Calculated properties

formula	symmetry	system	theory	result	experiment
Sc4FePd	P4/mmm	-	r²SCAN	density of electronic states g(E) within roughly 0.2 eV on either side of the Fermi level 0.649 states/eV per atom	-
ZrPt₃Ge₂Si₂	No. 6	lattice fixed to that of ZrNi₃Ge₂Si₂	HSE	density of electronic states g(E) within roughly 0.2 eV on either side of the Fermi level 0.293 states/eV per atom	-
Sn₂NbSe₂Te₄	No. 156	-	rev-vdW-DF2	density of electronic states g(E) within roughly 0.2 eV on either side of the Fermi level 0.550 states/eV per atom	-
body-centered cubic Tl	-	-	GGA-PBEsol	density of electronic states g(E) within roughly 0.2 eV on either side of the Fermi level 0.445 states/eV per atom; Fermi-surface average of v_F 12.88 10⁵ m/s; polycrystalline shear modulus in the Voigt-Reuss-Hill approximation 7.53 GPa; modulus of elasticity (Hill average) 21.14 GPa; elastic constant C11 41.18 GPa; elastic constant C12 34.62 GPa	C11 = 43 GPa (at 523 K, by inelastic neutron scattering), C12 = 39 GPa (at 523 K, by inelastic neutron scattering); Tl (P63/mmc): Young's modulus = 7.94 GPa (293 K, annealed); Tl (hexagonal, P63/mmc): shear modulus = 2.8 GPa